Compound & Symmetry & Functional & Result & experiment \\
\hline
NaAlS₂ & No. 33 & HSE06 & calculated E_g^dir 4.93 eV; D_calc 2.05 g/cc; ΔE vs. competing phases 6 meV per atom & - \\
EuH2 & Pnma & r2SCAN+rVV10 & mean atomic volume 13.1 Å³/atom & volume 14.20 Å³/atom (diffraction) \\
KAu2 & Fd-3m & PBE & D_calc 10.28 g/cc; ΔE vs. competing phases 17 meV per atom; cohesion energy 2.62 eV atom⁻¹; DOS(E_F) 0.30 per eV per atom & - \\
SrHg & No. 227 & r2SCAN & mean atomic volume 27.8 Å³/atom & SrHg (Pm-3m): volume 30.16 Å³/atom (diffraction) \\
ZnMo₃Se₄ & No. 1 & HSE06 & calculated E_g^dir 1.56 eV & - \\
K₂CuBN₂ & No. 139 & r2SCAN & magnetic moment 0.00 μB/atom & - \\
Sr₂NbN₃ & No. 15 & HSE06 & calculated energy gap 3.43 eV & - \\
Lu₂TeO₆ & No. 18 & DD-r2SCANH with spin-orbit coupling & DD-r²SCANH direct–fundamental gap difference E_g,dir − E_g 0.20 eV & - \\